At the PBE+U level, CoBi2VO6 in C2/c shows an energy of formation of -1.82 eV per atom.
According to DFT (PBE), A-type lanthana has a lowest optical phonon at the zone centre (negative if imaginary) of 97.80 cm⁻¹, a mean electronic relative permittivity of 4.737, a long-wavelength refractive index (mean over directions) of 2.177 and a birefringence (extraordinary less ordinary index) of -0.028. Measurements on it find an electronic permittivity of 4 (from refractive index squared) and a refractive index of 2.03 (at 589 nm).
At the DFT (PBEsol) level, a two-dimensional (2D) nanosheet of cadmium chloride shows a mean in-plane Young's modulus of the sheet of 27.07 N/m.
According to SevenNet-l3i5 (machine-learned potential), ZnAl2O4 spinel in Fd-3m has a volume of 9.8 Å³ per atom. Experimentally, ZnAl2O4 (Fd-3m) has a volume of 9.44 Å³/atom (diffraction).
At the DFT (PBEsol) level, ScAlO3 in R3c (+1.6% biaxial strain in the (0001) plane, other dimensions held) shows a mean distance to the nearest neighbour of 1.936 Å, a shortest distance from O to its first shell of neighbours of 1.900 Å and a longest distance from O to its first shell of neighbours of 2.199 Å.
According to rev-vdW-DF2, YSc2N3 in I4/mmm (biaxial ε∥ = +2.4%, (001) plane) has an energy relative to the unstrained cell of 16.51 meV/atom and a mean in-plane stress, positive in tension of 8.361 GPa.
At the DFT (PBEsol) level, ZrVSi2 in Pmc21 (fixed ZrTiSi2 cell) shows a density of states within about 0.2 eV of the Fermi level of 0.701 states/eV per atom.
At the r2SCAN meta-GGA level, tapiolite-(Mn) (manganese tantalate) (fixed MgTa2O6 cell) shows a net moment of 0.56 μB per atom.
According to GW (G0W0 from PBE), lithium zirconium nitride in P-3m1 has a calculated smallest direct gap of 3.272 eV.
At the SevenNet-0 (machine-learned potential) level, cubic cesium cadmium chloride shows a longitudinal speed of sound in a polycrystal of 3.514 km/s, a transverse speed of sound in a polycrystal of 1.778 km/s and an elastic Debye temperature of 190.0 K.
According to PET-OMat-S (machine-learned potential), In3SbAs2 in Imm2 has a volume of 31.8 Å³ per atom.
At the DFT (PBE) level, In3BAs4 in Pm (under uniaxial strain of +4.5% in the [010] direction) shows a calculated band gap of 0.00 eV.